Formula & Symmetry & System & Theory & Remark & Result & experiment \\
\hline
CsScGeBr6 & P312 & - & r²SCAN & - & cell volume per atom 39 Å3/atom & - \\
InAl$_2$ & C2/m & - & HSE & without LO-TO splitting & highest optical phonon frequency at Γ 280 1/cm & - \\
TiAg & Pmma & - & LDA & - & magnetization M 0.2 μ_B/atom & - \\
chalcopyrite zinc tin phosphide & - & -3% [110] uniaxial strain & r²SCAN & - & cell volume per atom 22 Å3/atom & - \\
CdCu$_2$GeS$_3$Te & Cm & - & r²SCAN & - & mean Cu–neighbor distance (4 nearest neighbors) 2.378 Å & - \\
AlGaNP & R3m & - & MACE-MPA-0 (machine-learned potential) & - & polycrystalline shear modulus in the Voigt-Reuss-Hill approximation 42.84 GPa; aggregate Young's modulus Y (VRH) 110.7 GPa; single-crystal elastic constant C11 144.6 GPa; single-crystal elastic constant C12 58.53 GPa; single-crystal elastic constant C13 49.76 GPa; single-crystal elastic constant C33 195.0 GPa & - \\
Pt$_2$ZnNb & P4/mmm & - & r²SCAN+SOC & - & DOS within ~0.2 eV of E$_F$ 0.687 states/eV per atom & - \\
ordered ZnAl$_{1.5}$Ga$_{0.5}$O$_4$ & R-3m & - & r²SCAN+D4 & - & ε(0) 9 & - \\
Ni$_2$Rh$_4$Ti$_2$B & I4/mmm & - & SevenNet-l3i5 (machine-learned potential) & - & lowest zone-center optical phonon frequency (negative if imaginary) -30.36 1/cm & - \\
Ag$_2$LaMg & R-3m & - & PET-OMAD-S (machine-learned potential) & - & cell volume per atom 24 Å3/atom & - \\
BaMgCdSb2 & F222 & - & HSE & - & cell volume per atom 31 Å3/atom & - \\
ZnCu$_2$Ni & Fm-3m & - & HISS & without LO-TO splitting & highest optical phonon frequency at Γ 242 1/cm & - \\
InNbHf$_2$ & Cmmm & - & GGA-PBEsol & - & cell volume per atom 20 Å3/atom & - \\
Al$_3$Cu$_2$CoCa$_3$Sr$_3$ & Cm & at a pressure of 2 GPa & r²SCAN & without LO-TO splitting & highest optical phonon frequency at Γ 316 1/cm & - \\
ordered Hf$_{0.5}$Ti$_{0.5}$O$_2$ & Pmn2$_1$ & - & HSE & doubtful: it includes the strain energy of another functional's geometry & enthalpy of formation -3.4 eV atom⁻¹ & Hf0.5Ti0.5O2 (orthorhombic alpha-PbO2 type, disordered, Pbcn): formation enthalpy = -3.513 eV/atom (powder, 298 K, oxide-melt solution calorimetry with tabulated oxide enthalpies) \\
ordered LaIn$_{0.75}$Ga$_{0.25}$ & R-3m & - & PET-OMAD-S (machine-learned potential) & without LO-TO splitting & highest optical phonon frequency at Γ 130 1/cm & - \\